Computed values

With HSE06, we obtain for GaIr₂Nb (#139) a calculated band gap of 0.0 eV.
With PBEsol+D3(BJ), we obtain for BaKSb (#216) a formation energy of -0.7 eV/atom.
With MACE-MPA-0 (machine-learned potential), we obtain for BaNa₂O₂ (#164) an elastic constant C44 of 36.47 GPa, a Poisson's ratio (Hill average) of 0.245, a longitudinal speed of sound in a polycrystal of 4.749 km/s, a transverse speed of sound in a polycrystal of 2.759 km/s and an elastic Debye temperature of 351.8 K.
With HSE06, we obtain for Pd₂P₄S₁₁O (#3) a formation energy of -0.4 eV/atom.
Calculations on AlGaAu₂Ca (#119) with HSE06 yield a formation energy of -0.6 eV/atom.
Calculations on K2PtCl6-type WRb₂Cl₆ with PBEsol yield a Poisson's ratio (Hill average) of 0.278, a longitudinal speed of sound in a polycrystal of 2.523 km/s, a transverse speed of sound in a polycrystal of 1.399 km/s and an elastic Debye temperature of 155.6 K.
Calculations on InSrClBr₂ (#11) ((001)-plane biaxial strain: +1.2%) with HSE12s yield a calculated smallest direct gap of 3.696 eV.
With PET-MAD-S 1.6 (machine-learned potential), we obtain for Rb₄ClBr₃ (#221) a shear modulus (Hill average) of 7.94 GPa, a Young's modulus (Hill average) of 19.85 GPa, an elastic constant C11 of 33.99 GPa, an elastic constant C12 of 2.80 GPa, an elastic constant C44 of 4.87 GPa and a Poisson's ratio (Hill average) of 0.249.
With r²SCAN+rVV10, we obtain for Sn2Ge3SeTe4 (R3m) (-2.4% biaxial strain in the (11-20) plane) a lattice constant a of 4.170 Å, a lattice constant c of 53.17 Å, a density of 6.387 g/cm³, a mean distance to the nearest neighbour of 2.838 Å, a shortest distance from Sn to its first shell of neighbours of 2.800 Å and a longest distance from Sn to its first shell of neighbours of 3.201 Å.
With PBEsol+SOC, we obtain for GaFe₇ (#139) ((110)-plane biaxial strain: -1.5%) a density of states within about 0.2 eV of the Fermi level of 0.770 states/eV per atom, a largest spin moment on one atom of 2.393 μB and a largest orbital moment on one atom, in size of 0.057 μB.
Calculations on Rh₄ZrMg₂Ge (#123) with SevenNet-0 (machine-learned potential) yield a lowest optical phonon at the zone centre (negative if imaginary) of 70.53 cm⁻¹.
With MACE-MPA-0 (machine-learned potential), we obtain for InGaB₃As₅ (#8) a longitudinal speed of sound in a polycrystal of 4.665 km/s, a transverse speed of sound in a polycrystal of 2.375 km/s and an elastic Debye temperature of 301.4 K.
Calculations on RuSrBa₂O₆ (#87) with LDA (remark: not the ground state; doubtful: it includes the strain energy of another functional's geometry) yield a formation energy of -2.6 eV/atom.
Calculations on SrCs₂F₄ (#139) (under 2 GPa) with DSH yield a calculated smallest direct gap of 11.51 eV.
With optPBE-vdW, we obtain for Sn₈CuCo (#21) a volume of 24 Å³/atom.
Calculations on CuYOTe (#129) with vdW-DF2 (remark: doubtful) yield a mean electron effective mass of 4.53 m_e.
Calculations on LaOBr (#129) (under 1.5 GPa) with PET-OMAD-S (machine-learned potential) yield a volume of 21 Å³/atom. In experiments on LaOBr (P4/nmm) at ambient pressure, the volume is 21.07 Å³/atom (diffraction).
With PET-OMat-S (machine-learned potential), we obtain for MgBa₄Te₅ (#166) a volume of 41 Å³/atom.
Calculations on ZnMg₂O₃ (#129) (uniaxial strain ∥ [100]: +1.5%) with PBEsol yield a lowest optical phonon at the zone centre (negative if imaginary) of 110.8 cm⁻¹, a mean lattice thermal conductivity at 300 K of 12.58 W/(m K), a lattice thermal conductivity across the c axis at 300 K of 14.27 W/(m K), a lattice thermal conductivity along the c axis at 300 K of 9.195 W/(m K) and a mean lattice thermal conductivity at 300 K with a single isotope of each element of 12.86 W/(m K).
Calculations on InMgBr₂Cl (#123) with AFQMC yield a cohesive energy of 3.172 eV/atom.
With r²SCAN-L, we obtain for Cr₂FeS₄ (#12) (under 3 GPa) a volume of 13 Å³/atom. Experiment gives Cr2FeS4 (Fd-3m) at ambient pressure a volume of 17.83 Å³/atom (diffraction).
Calculations on Mg2Cd3ZnS6 (P-4m2) with r2SCAN yield a mean electron effective mass of 0.21 m_e.
Calculations on Al₃Pd₂IrY₃ (#189) with r2SCAN yield a calculated band gap of 0.0 eV.
With PBEsol, we obtain for Cu₄Si (#65) a density of states within about 0.2 eV of the Fermi level of 0.347 states/eV per atom, a shear modulus (Hill average) of 41.82 GPa, a Young's modulus (Hill average) of 114.3 GPa, a Drude plasma energy (mean over directions) of 7.624 eV, a resistivity times mean free path, ρλ (mean over directions) of 7.841 10⁻¹⁶ Ω m² and a Poisson's ratio (Hill average) of 0.366.